Computed values

compound, space group, case, functional, remark, result, observed
Cu2NiO2, P-3m1, -, PBEsol, -, volume 10 Å³ per atom, -
ordered Ba2Sn0.5Ge0.5Se0.5S3.5, P1, -, HISS, -, energy of mixing from Ba4Sn2SeS7 and Ba4Ge2SeS7 in the P1 structure 7.818 meV/atom, -
ordered PbS0.2Se0.2Te0.6, R3m, -, HSE06, -, mean electron effective mass 0.15 electron masses, -
ordered MoSe0.5Te1.5, Pm, uniaxial strain ε = -1.5% along [100], r2SCAN+D3(BJ), -, "density of states within about 0.2 eV of the Fermi level 0.202 states/eV per atom; energy relative to the unstrained cell 2.222 meV/atom; uniaxial stress, positive in tension -1.995 GPa", -
Nb3MoCN2, Immm, -, MACE-MPA-0 (machine-learned potential), without LO-TO splitting, highest zone-center phonon frequency 571 cm⁻¹, -
TaMnCoAl, F-43m, -, r2SCAN, -, mean electron effective mass 1.05 electron masses, -
La2NbAsO8, I-4m2, biaxially strained by -1% in the (100) plane, BEEF-vdW, -, volume 16 Å³ per atom, -
RhCuGa2, I-4m2, -, PET-OMat-S (machine-learned potential), -, elastic constant C44 47.59 GPa; Poisson's ratio (Hill average) 0.376, -
RbTaF6, Fm-3m, +2% uniaxial strain along [111], r2SCAN, doubtful: two programs disagree under PBEsol, lowest optical phonon at the zone centre (negative if imaginary) 14.75 cm⁻¹, -
CaRhN, P4/mmm, -, optB88-vdW, -, formation energy -1.0 eV per atom, -
Hf2Zr3MoN6, P-62m, -, HSEsol, -, volume 11 Å³ per atom, -
ZrRhSi, Pnma, -, PBEsol, -, density of states within about 0.4 eV of the Fermi level 0.643 states/eV per atom; shear modulus (Hill average) 103.5 GPa; Young's modulus (Hill average) 263.8 GPa; Poisson's ratio (Hill average) 0.275; longitudinal speed of sound in a polycrystal 6.524 km/s; transverse speed of sound in a polycrystal 3.635 km/s, -
Ni3S, Cmcm, +4.5% biaxial strain in the (001) plane, PBEsol, without LO-TO splitting, highest zone-center phonon frequency 420 cm⁻¹, -
ordered Hf0.75Ti0.25C, Pmmm, -, r2SCAN, -, volume 12 Å³ per atom, -
In2Ga2S5Se, C2, -3% uniaxial strain along [100], PBEsol, -, "energy relative to the unstrained cell 4.788 meV/atom; uniaxial stress, positive in tension -2.608 GPa", -
Ag2ZnGeS2Te2, Fmm2, -, HSE06, -, volume 26 Å³ per atom, -
Ta4W2Mo3, P-3m1, -, MS0, -, computed band gap 0.0 eV, -
LaZnInGa2, Imm2, -, r2SCAN, -, resistivity at 300 K 22 μΩ cm, -
Be3CdZn2Se6, P3m1, -, PBEsol, -, lowest optical phonon at the zone centre (negative if imaginary) 28.96 cm⁻¹; mean electronic relative permittivity 6.783; mean lattice thermal conductivity at 300 K 6.664 W/(m K); lattice thermal conductivity across the c axis at 300 K 8.730 W/(m K); mean lattice thermal conductivity at 300 K with a single isotope of each element 7.161 W/(m K); long-wavelength refractive index (mean over directions) 2.604, -
LaScAs, P4/nmm, -, LDA, -, volume 23 Å³ per atom, -
Cd2HgZnTe4, R3m, -, LDA, -, volume 32 Å³ per atom, -
ordered Ga0.2Al0.8Sb, I-4m2, -, PBEsol, -, lowest optical phonon at the zone centre (negative if imaginary) 46.57 cm⁻¹, -
δ-AuSn, P63/mmc, -0.5% uniaxial strain along [11-20], PBEsol, "doubtful: the k-mesh, or the interpolation on it, may be too coarse", volume 23 Å³ per atom, unstrained AuSn (P63/mmc): volume 22.35 Å³/atom (diffraction)
ordered AlSe0.75S0.25, Cm, -, HSE06+D3(BJ), -, formation energy -0.8 eV per atom, -
Hf2VSSe5, P3m1, -, rVV10, -, bulk modulus 38 GPa, -
BeCd4SSe4, Imm2, -, PBEsol, -, bulk modulus 58 GPa, -
Sc3Ru2Al, P4/mmm, -, rSCAN, doubtful: it includes the strain energy of another functional's geometry, formation energy -0.6 eV per atom, -
ordered ZnSe0.125Te0.875, P-4m2, -, PET-OMat-S (machine-learned potential), -, elastic constant C44 28.53 GPa; Poisson's ratio (Hill average) 0.298; longitudinal speed of sound in a polycrystal 3.638 km/s; transverse speed of sound in a polycrystal 1.953 km/s; elastic Debye temperature 211.8 K, -
Hf5Pt3, P-4m2, +2% uniaxial strain along [001], r2SCAN, -, "density of states within about 0.2 eV of the Fermi level 0.672 states/eV per atom; energy relative to the unstrained cell 6.419 meV/atom; uniaxial stress, positive in tension 5.229 GPa", -
ordered Sn0.25Ge0.5Si0.25O2, Cmmm, -, r2SCAN, -, mean electron effective mass 0.28 electron masses, -
ordered Ba0.5Sr0.5LaSe3, Cm, -, PBEsol, -, volume 35 Å³ per atom, -
BaAuH3, R3m, -, PBEsol, -, elastic constant C13 15.38 GPa; elastic constant C33 39.07 GPa; elastic constant C44 9.89 GPa; Poisson's ratio (Hill average) 0.295; longitudinal speed of sound in a polycrystal 2.614 km/s; transverse speed of sound in a polycrystal 1.410 km/s, -